According to DFT-PBEsol, Y3Sc2AlN6 (space group P3m1) has a volume of 12.2 Å³ per atom.
According to SCAN+rVV10, rhombohedral Ba1 Hf2 O6 Sr1 (space group R3) (P = 5 GPa) has a volume of 14.5 Å³ per atom.
According to r²SCAN+D3(BJ), trigonal ordered PbSi0.25Ge0.75 (space group P3m1) has a volume of 31.1 Å³ per atom.
According to DFT-PBEsol, monoclinic Al1 Cu1 Se3 Zn1 (space group Cm) has a volume of 21.7 Å³ per atom.
According to r²SCAN+rVV10, trigonal Al1 Mo3 Ni2 (space group P3m1) has a volume of 13.8 Å³ per atom.
In experiments on InN (P63mc), the volume is 15.39 Å³/atom (diffraction). According to DFT-r2SCAN, InN (indium mononitride) has a volume of 15.6 Å³ per atom.
According to PET-OMat-S (machine-learned potential), hexagonal Ca1 P1 Rh1 (space group P63/mmc) has a volume of 19.8 Å³ per atom.
At the DFT-PBEsol level, monoclinic ordered HgAs1.5P0.5 (space group Pc) shows a volume of 25.9 Å³ per atom.
According to DFT-PBEsol, tetragonal B1 C2 Mg2 (space group I4/mmm) has a volume of 11.4 Å³ per atom.
According to DFT-r2SCAN, rhombohedral Bi2 O6 Pb1 Sn1 (space group R3) has a volume of 15.7 Å³ per atom.
At the MACE-MPA-0 (machine-learned potential) level, NiAs-type aluminum monophosphide (P = 8 GPa) shows a volume of 15.1 Å³ per atom.
According to PET-MAD-S 1.6 (machine-learned potential), rhombohedral Cd1 Ga1 Sb1 Te1 (space group R3m) has a volume of 32.0 Å³ per atom.
Experimentally, BCl (P42/nmc) has a volume of 22.29 Å³/atom (diffraction). At the HSE06+D3 level, BCl (space group P42/nmc) shows a volume of 23.9 Å³ per atom.
At the DFT-r2SCAN level, cubic In1 Mg1 Pd1 Ru1 (space group F-43m) (-1.6% (111) biaxial strain) shows a volume of 15.6 Å³ per atom.
Experiment gives SrSnO3 (Pnma) a volume of 13.07 Å³/atom (diffraction). At the DFT-r2SCAN level, rhombohedral SrSnO3 (strontium tin oxide) (space group R-3) shows a volume of 14.8 Å³ per atom.
At the DFT-r2SCAN level, tetragonal Cr1 Ir1 Ta2 (space group P4/mmm) (-1.2% (001) biaxial strain) shows a volume of 15.2 Å³ per atom.
At the PET-OMAD-S (machine-learned potential) level, double perovskite Ba2MgTeO6 shows a volume of 13.7 Å³ per atom.
At the optB88-vdW level, tetragonal In1 Li2 (space group I4/mmm) shows a volume of 18.9 Å³ per atom.
At the DFT (LDA) level, Ba2Zn4Al2SiGe (space group Amm2) (-2.25% uniaxial strain along [001]) shows a volume of 20.1 Å³ per atom.
According to DFT-HSE06, monoclinic Cl4 Cs2 O2 Os1 (space group C2/m) has a volume of 28.6 Å³ per atom.
At the r²SCAN+rVV10 level, orthorhombic Ge1 La2 Ni8 Si1 (space group Immm) shows a volume of 14.2 Å³ per atom.
According to PET-OMat-S (machine-learned potential), orthorhombic Ba1 Mg2 P2 (space group Fddd) has a volume of 25.7 Å³ per atom.
Experimentally, unstrained ZnS (8-layer polytype, P63mc) has a volume of 19.71 Å³/atom (diffraction). At the DFT-r2SCAN level, 8H-zinc monosulfide (space group P63mc) (-1.2% (10-10) biaxial strain) shows a volume of 19.3 Å³ per atom.
Experimentally, CuAlSe2 (I-42d) has a volume of 21.54 Å³/atom (diffraction). According to DFT-PBEsol, trigonal CuAlSe2 (copper aluminum selenide) (space group P3m1) has a volume of 21.5 Å³ per atom.